First-principles data

compound  space group  system  experiment  theory  remark  result
BaMg2Cu2  I4/mmm  +1.5% uniaxial strain along [001]  -  SG4  -  lowest optical phonon at the zone centre (negative if imaginary) 98.12 cm⁻¹
tetragonal CrMoCo8  P4/m, tetragonal  -  -  r²SCAN+rVV10  doubtful  density of states within about 0.2 eV of the Fermi level 0.833 states/eV per atom; spin polarisation near the Fermi level -64.99 %; largest spin moment on one atom 2.520 μB
tetragonal MgAg4Zn2Ga  P4/mmm, tetragonal  -  -  MACE-MPA-0 (machine-learned potential)  doubtful: it relaxed to a cell whose proportions differ from the given one's by over 8%  bulk modulus 75 GPa
tetragonal La2NiP2  I4/mmm, tetragonal  -  -  r2SCAN  without LO-TO splitting  highest zone-center phonon 414 cm⁻¹
tetragonal ZrAlSe  P4/nmm, tetragonal  -  -  LDA  -  volume 19 Å³ per atom
ScZr3Al2  P-4m2  -  -  r2SCAN  -  volume 21 Å³ per atom
Au3Zn  P4/mmm  -  -  PBEsol  -  formation energy -0.1 eV per atom
tetragonal YPt3P  P4mm, tetragonal  -  -  PBEsol  -  volume 17 Å³ per atom
monoclinic Pb2ZrTiO6  Pm, monoclinic  -  -  TASK  doubtful  electron effective mass 3.70 electron masses
AuAlSe2  I-42d  -  -  PBEsol  -  formation energy -0.4 eV per atom
hexagonal TiWS2Te2  P-6m2, hexagonal  uniaxial strain ∥ [11-20]: +1%  -  r²SCAN+rVV10  -  volume 22 Å³ per atom
monoclinic Nb8NiRu3  C2/m, monoclinic  -  -  PBEsol  doubtful: it relaxed to a cell whose proportions differ from the given one's by over 8%  bulk modulus 222 GPa
trigonal Ba5V4O15  P-3m1, trigonal  cell parameters taken from Ba5Nb4O15  -  N12-SX  -  computed band gap 2.6 eV
orthorhombic Pb4SSe3  Pmmm, orthorhombic  -  -  r2SCAN  doubtful  hole mass (harmonic mean over directions) 0.131 m_e
trigonal Be3Zn3S5Se  P3m1, trigonal  -  -  r2SCAN  -  volume 17 Å³ per atom
cubic V6WSi  Pm-3, cubic  -  -  HSE06  -  computed band gap 0.0 eV
tetragonal Ti2PdIn  P4/mmm, tetragonal  -  -  PBEsol  -  elastic Debye temperature 319.3 K
monoclinic Sn3PbGe8  Cm, monoclinic  -  -  PBEsol  -  formation energy 0.1 eV per atom
rhombohedral Ag3LuBr6  R3, rhombohedral  cell parameters taken from Na3LuBr6  -  r2SCAN  -  computed smallest direct gap 2.625 eV
rhombohedral Hf3O  R-3c, rhombohedral  -  -  r2SCAN  -  volume 17 Å³ per atom
SrCaLa2Au  P4/mmm  -  -  MACE-MPA-0 (machine-learned potential)  -  elastic constant C44 8.87 GPa; Poisson's ratio (Hill average) 0.328; longitudinal speed of sound in a polycrystal 2.884 km/s; transverse speed of sound in a polycrystal 1.460 km/s; elastic Debye temperature 140.7 K
Sn  I4/mmm  -  Sn (I41/amd): volume 27.06 Å³/atom (298 K, diffraction)  PET-MAD-S 1.6 (machine-learned potential)  -  volume 37 Å³ per atom
cubic NbAgNi4  F-43m, cubic  -  -  PET-OMat-S (machine-learned potential)  -  shear modulus (Hill average) 89.51 GPa; Young's modulus (Hill average) 231.7 GPa; elastic constant C11 281.7 GPa; elastic constant C12 140.4 GPa; elastic constant C44 104.9 GPa; Poisson's ratio (Hill average) 0.294
trigonal TaTi2W3C3  P3m1, trigonal  -  -  HSE06  -  computed band gap 0.0 eV
tetragonal Y3Au2Ga  P4/mmm, tetragonal  uniaxial strain ∥ [100]: -0.75%  -  MACE-MPA-0 (machine-learned potential)  -  volume 23 Å³ per atom
monoclinic BaSrCa2N8  P2, monoclinic  -  -  PBEsol  -  density of states within about 0.4 eV of the Fermi level 0.452 states/eV per atom; shear modulus (Hill average) 31.13 GPa; Young's modulus (Hill average) 80.46 GPa; highest zone-centre vibration of the computed cell 1595 cm⁻¹; energy of mixing from SrCaN4 and BaCaN4 in the C2 structure 6.587 meV/atom; Poisson's ratio (Hill average) 0.292
rhombohedral Ti2Pt2GeSi  R3m, rhombohedral  -  -  PET-OMat-S (machine-learned potential)  -  lowest optical phonon at the zone centre (negative if imaginary) 81.30 cm⁻¹; mean lattice thermal conductivity at 300 K 19.29 W/(m K); lattice thermal conductivity across the c axis at 300 K 19.51 W/(m K); lattice thermal conductivity along the c axis at 300 K 18.86 W/(m K); mean lattice thermal conductivity at 300 K with a single isotope of each element 19.73 W/(m K)
tetragonal Zn4S2SeTe  I-4, tetragonal  -  -  PBEsol  -  lowest optical phonon at the zone centre (negative if imaginary) 70.10 cm⁻¹; mean electronic relative permittivity 7.265; mean lattice thermal conductivity at 300 K 13.32 W/(m K); lattice thermal conductivity across the c axis at 300 K 13.24 W/(m K); lattice thermal conductivity along the c axis at 300 K 13.48 W/(m K); mean lattice thermal conductivity at 300 K with a single isotope of each element 14.05 W/(m K)
CsKS  R-3m  -  -  PBEsol  -  static dielectric constant 7
chalcopyrite CdSiSb2  -  -  -  PET-OMat-S (machine-learned potential)  -  bulk modulus 42 GPa
tetragonal Mg2YFe2  I4/mmm, tetragonal  -  -  PBEsol+DMFT  -  largest lasting moment of a d shell in the paramagnet 1.772 μB; largest instantaneous moment of a d shell 2.272 μB; mass enhancement of the quasiparticles 4.373
trigonal GeSi5C5Sn  P3m1, trigonal  20 GPa  -  PET-MAD-S 1.6 (machine-learned potential)  -  volume 11 Å³ per atom